compound & symmetry & case & theory & remark & result & measured \\
\hline
orthorhombic BiFe & Cmcm & - & LDA & not the ground state & maximum spin magnetic moment on a single atom 2.139 Bohr magnetons & - \\
orthorhombic Sc$_2$PBr & Fmmm & 3 GPa & GGA-PBEsol & - & density of states N(E) averaged over approximately E$_F$ ± 0.2 eV 0.569 states/eV per atom & - \\
rhombohedral Zn$_3$CO & R32 & - & rev-vdW-DF2 & - & a-axis length 5.472 angstrom; length of lattice vector c 16.26 angstrom; crystal density 5.298 g/cm³; mean NN distance 1.952 angstrom & - \\
rhombohedral ZnPbSeTe & R3m & - & r²SCAN & - & frequency of the lowest Γ-point optical mode (negative values denote imaginary frequencies) 23.60 cm^-1 & - \\
orthorhombic SiO$_2$ & Ima2 & - & HSE06@PBE & - & theoretical minimum direct energy gap 7.687 eV & SiO2 (P42/mnm): optical gap = 8.75 eV (single crystal, 290 K, optical absorption threshold) \\
Ba2ZrTiO6 & P4mm & - & HSEsol & - & theoretical energy band gap 3.90 eV & Ba2ZrTiO6 (alloy, Pm-3m): band gap = 3.3 eV (diffuse reflectance) \\
orthorhombic TiZrSrBaO$_6$ & Pmmm & 6 GPa & GGA-PBE & - & theoretical energy band gap 2.32 eV & - \\
chalcopyrite BeSiN$_2$ & - & uniaxial strain ∥ [001]: -0.8% & GGA-PBEsol & - & theoretical minimum direct energy gap 3.316 eV & - \\
luzonite-type GaIn$_3$As$_4$ & P$\bar{4}$3m & - & HSE06 & - & theoretical energy band gap 0.80 eV & In0.75Ga0.25As (alloy, F-43m): band gap = 0.57 eV (12 K, band-to-band photoluminescence peak) \\
trigonal NiCoK$_2$O$_4$ & P$\bar{3}$m1 & - & rSCAN & - & net magnetic moment μ 0.63 μB per atom & - \\
tetragonal GaIn$_6$P$_5$As$_2$ & I4mm & (001) plane strained biaxially by +1.6% & r²SCAN & doubtful: the average over energy may be far from the value at the Fermi level itself, and can even change the other way & density of states N(E) averaged over approximately E$_F$ ± 0.4 eV 0.427 states/eV per atom & - \\
cubic SnAg$_2$Au & Fm$\bar{3}$m & - & GGA-PBE & without LO-TO splitting & highest optical phonon frequency at Γ 116 cm^-1 & - \\
monoclinic MoTi & C2/m & uniaxial strain ∥ [001]: +2.25% & LDA & - & average volume per atom 15.3 A^3/atom & - \\
orthorhombic HgCuAuI$_4$ & P222 & lattice fixed to that of AgCuHgI$_4$ & optB88-vdW+U & - & conduction-band effective mass 0.15 m_e & - \\
trigonal Sn$_4$C$_3$Ge & P3m1 & uniaxially strained by +2% along [1$\bar{1}$00], zero transverse strain & rev-vdW-DF2 & - & mean NN distance 2.271 angstrom; min. C–1NN distance 2.218 angstrom; largest C–ligand distance in the first coordination shell 2.276 angstrom & - \\
cadmium sulfate (CdSO4) & F-43m, cubic & under 1.5 GPa & r²SCAN+rVV10 & - & theoretical minimum direct energy gap 4.338 eV & - \\
hexagonal CoBaO$_3$ & - & (0001) in-plane biaxial strain of +2%, no out-of-plane cell relaxation & PBE+rVV10L & - & net magnetic moment μ 0.20 μB per atom & - \\
monoclinic W$_4$S$_5$Se$_3$ & Pm & (001) plane strained biaxially by -0.5% & HSE06@PBE & - & theoretical minimum direct energy gap 1.580 eV & - \\
trigonal BiCa$_2$Cl & P3m1 & - & GGA-PBEsol & - & VRH shear modulus G 8.63 GPa; aggregate Young's modulus Y (VRH) 23.45 GPa; elastic constant C$_{11}$ 42.38 GPa; elastic constant C$_{12}$ 20.52 GPa; elastic constant C$_{13}$ 19.31 GPa & - \\
orthorhombic NbScN$_2$O & Cmmm & uniaxial strain ∥ [010]: +1% & GGA-PBE & - & frequency of the lowest Γ-point optical mode (negative values denote imaginary frequencies) 79.38 cm^-1; ε$_∞$ (isotropic average) 6.461; mean long-wavelength refractive index 2.542 & - \\
HgZn3Se2Te2 & Pmm2 & - & PET-OMat-S (machine-learned potential) & - & average volume per atom 28.2 A^3/atom & - \\
monoclinic TlV$_4$O$_{10}$ & C2/m & - & PBE+U & - & a-axis length 11.76 angstrom; unit cell dimension b 3.712 angstrom; length of lattice vector c 10.09 angstrom; conventional-cell β 100.8 deg & a = 11.609, b = 3.688, c = 9.629 Å (diffraction, on the paper's own axes) \\
hexagonal GaBSb$_2$ & P$\bar{6}$m2 & - & rVV10 & doubtful & density of states N(E) averaged over approximately E$_F$ ± 0.2 eV 0.235 states/eV per atom & - \\
rhombohedral Zn$_2$AsI & R3m & - & LDA & - & harmonic average of the effective mass of holes over crystal directions 0.116 m_e; VRH shear modulus G 17.04 GPa; aggregate Young's modulus Y (VRH) 44.79 GPa; elastic constant C$_{11}$ 92.77 GPa; elastic constant C$_{12}$ 41.79 GPa & - \\
cubic CoVSi & F$\bar{4}$3m & - & LDA & - & bulk modulus B$_0$ 219 GPa & - \\
ScSbSeTe$_2$ & - & sheet & LDA & doubtful & CBM depth below vacuum 4.73 eV & - \\
cubic TiSiO$_4$ & F$\bar{4}$3m & - & MACE-MPA-0+D3(BJ) (machine-learned potential) & - & bulk modulus B$_0$ 106 GPa & - \\
monoclinic Ni$_3$PtGeSi$_3$ & Pm & (001) plane strained biaxially by -1.2% & MACE-MPA-0 (machine-learned potential) & - & strain energy 2.750 meV per atom; average in-plane stress (tensile positive) -2.795 GPa & - \\
trigonal Ti$_3$Hf$_3$C$_4$ & P3m1 & - & PET-OMAD-S (machine-learned potential) & - & enthalpy of formation -0.74 eV atom⁻¹ & - \\
cubic Ga$_4$CdMgO$_8$ & F$\bar{4}$3m & uniaxially strained by +2% along [110], zero transverse strain & AM05 & doubtful & harmonic average of the effective mass of holes over crystal directions 2.748 m_e & - \\
tetragonal PbHg$_2$P$_2$ & P$\bar{4}$m2 & - & GGA-PBE & - & elastic constant C$_{33}$ 88.98 GPa; elastic constant C$_{44}$ 9.16 GPa & - \\
Sr4Ga2PN & Amm2 & - & MACE-MPA-0 (machine-learned potential) & - & average volume per atom 28.5 A^3/atom & - \\